Crystal	Space group	Case	Method	Remark	Result	expt.
strontium cadmium iodide (Sr$_2$CdI$_6$)	P$\bar{3}$1m	-	rVV10	-	volume 42.3 Å³ per atom	-
ZnAt2	P-3m1	-	PET-MAD-S 1.6+D3(BJ) (machine-learned potential)	-	Voigt–Reuss–Hill shear modulus 11.06 GPa; E$_{VRH}$ 28.82 GPa; c$_{11}$ 50.32 GPa; c$_{12}$ 24.77 GPa; c$_{13}$ 11.03 GPa; c$_{33}$ 33.91 GPa	-
ordered Sc$_{0.5}$Al$_{0.5}$N	Pmc2$_1$	-	LDA	-	heat of formation -2.04 eV per atom	-
barium gallium oxide (BaGa$_2$O$_4$)	C2	-	SevenNet-0 (machine-learned potential)	-	heat of formation -2.25 eV per atom	-
YScGa2N4	P4mm	-	LDA	doubtful: it includes the strain energy of another functional's geometry	heat of formation -1.39 eV per atom	-
cobalt gallium germanide (Co$_4$Ga$_3$Ge)	P4/mmm	+0.5% uniaxial strain along [110]	r2SCAN	-	lowest zone-centre optic mode frequency (negative when imaginary) 67.12 1/cm	-
HfMnAu4	C2/m	+1.5% shear strain between [010] and [100]	r2SCAN	-	net spin moment 0.74 μB per atom	-
hafnium niobium titanium nitride (Hf$_2$NbTiN$_2$)	Amm2	-	r2SCAN+D3(BJ)	-	electronic density of states near the Fermi level (within about 0.2 eV) 0.400 states/eV per atom	-
Nb$_2$Ru intermetallic	I4/mmm	-	BEEF-vdW	-	ρλ figure of merit for basal-plane transport 8.268 10⁻¹⁶ Ω m²	-
Nb5VC6	P-3m1	-	LDA	-	calculated band gap E$_g$ 0.00 eV	-
CoNi$_2$Zn$_3$ intermetallic	P4/mmm	-	PBEsol+SOC	-	electronic density of states near the Fermi level (within about 0.2 eV) 0.515 states/eV per atom	-
Lu2Zn2Al4SiGe	Amm2	-	r2SCAN	-	electronic density of states near the Fermi level (within about 0.2 eV) 0.457 states/eV per atom	-
Ti$_6$ZnSn intermetallic	Pm$\bar{3}$	-	PET-OMAD-S (machine-learned potential)	-	volume 16.3 Å³ per atom	-
vanadium tin telluride (V$_4$SnTe$_8$)	F$\bar{4}$3m	-	LDA	doubtful: it includes the strain energy of another functional's geometry	heat of formation -0.26 eV per atom	-
magnesium telluride (MgTe)	R$\bar{3}$m	-1% uniaxial strain along [11-20]	HSE06+D3	-	lowest zone-centre optic mode frequency (negative when imaginary) 61.57 1/cm	-
Sn2GeS5Se	P3m1	-	r2SCAN	-	m$_h$* (harmonic average over directions) 0.502 m0	-
indium aluminum oxide (InAlO$_3$)	C2/m	-	MACE-MPA-0+D3(BJ) (machine-learned potential)	-	heat of formation -2.43 eV per atom	-
magnesium cobalt manganese oxide (Mg$_3$CoMn$_6$O$_{16}$)	P3m1	-	BEEF-vdW	not the ground state	highest spin moment of any atom 2.808 μ_B; formation energy referenced to the P63mc phases of Mg$_2$Mn$_3$O$_8$ and Co$_2$Mn$_3$O$_8$ -3.520 meV atom⁻¹	-
Si	P2$_1$/m	at 2 GPa	modified Tersoff (force field)	-	volume 20.2 Å³ per atom	Si (Fd-3m) at ambient pressure: volume 20.02 Å³/atom (300 K, diffraction)
In$_2$AuAsTe$_2$	I$\bar{4}$m2	-	HSE06	-	calculated band gap E$_g$ 0.00 eV	-
Sr2PtCuAs2	P-6m2	-	SCAN	-	electronic density of states near the Fermi level (within about 0.2 eV) 0.306 states/eV per atom	-
Ac$_4$SeS$_3$Br$_4$	I$\bar{4}$2m	-	PBEsol	-	static dielectric constant 12.6	-
tantalum molybdenum silicide (Ta$_2$MoSi$_2$)	P4/mbm	-	r2SCAN	-	heat of formation -0.52 eV per atom	-
Ge5SSeTe3	Cm	+2% (001) biaxial strain, out-of-plane dimension fixed	r2SCAN	-	lowest zone-centre optic mode frequency (negative when imaginary) 29.84 1/cm	-
Mg4Zn3O7	I4/mmm	-4.5% biaxial strain in the (001) plane, other dimensions held	HSE06	-	calculated band gap E$_g$ 3.95 eV	-
Ta$_4$Nb$_4$NiPd$_3$ intermetallic	I4mm	at 1.5 GPa	HSE06	-	volume 16.4 Å³ per atom	-
titanium aluminum silicide (TiAlSi)	P$\bar{6}$2m	on the lattice of ScAlSi	SG4	-	electronic density of states near the Fermi level (within about 0.2 eV) 0.873 states/eV per atom	-
NbAgCo$_3$Ni intermetallic	R3m	+1.5% biaxial strain in the (0001) plane, other dimensions held	CHGNet 0.3.0 (machine-learned potential)	-	lowest zone-centre optic mode frequency (negative when imaginary) -64.11 1/cm	-
tin carbide (SnC)	P4$_2$/mnm	-	B1WC	-	calculated direct band gap 1.857 eV	-
CaYPt2	P4/mmm	-	HSE06	-	electronic density of states near the Fermi level (within about 0.2 eV) 0.412 states/eV per atom; average Fermi velocity 6.688 10⁵ m/s; Voigt–Reuss–Hill shear modulus 35.93 GPa; E$_{VRH}$ 93.74 GPa; c$_{11}$ 129.7 GPa; c$_{12}$ 60.89 GPa	-
GaIn$_5$Se$_3$S$_3$	P3m1	+1.5% biaxial strain in the (0001) plane	r2SCAN+D3(BJ)	-	length of lattice vector a 3.958 angstrom; unit cell dimension c 24.41 angstrom; density 4.898 g cm⁻³; nearest-neighbor distance averaged over all atoms 2.567 angstrom; shortest In–neighbor distance in the first coordination shell 2.541 angstrom; largest In–ligand distance in the first coordination shell 2.795 angstrom	-
barium platinum telluride (BaPtTe)	I4$_1$md	-	PET-OMat-S (machine-learned potential)	-	Voigt–Reuss–Hill shear modulus 22.80 GPa; E$_{VRH}$ 60.25 GPa; c$_{11}$ 85.31 GPa; c$_{12}$ 31.31 GPa; c$_{13}$ 41.87 GPa; c$_{33}$ 112.6 GPa	-